How well do first-principles methods describe LiSrCoF6 (P21/c)?

Volume
- calculated, r2SCAN+U: 12.99 Å³/atom
- experiment: 13.10 Å³/atom (diffraction)